Ca2B8O13(OH)2 (P-1): calculated and measured properties

Volume. Calculations give 9.75 Å³/atom with r2SCAN meta-GGA. Experiment gives 9.79 Å³/atom (diffraction).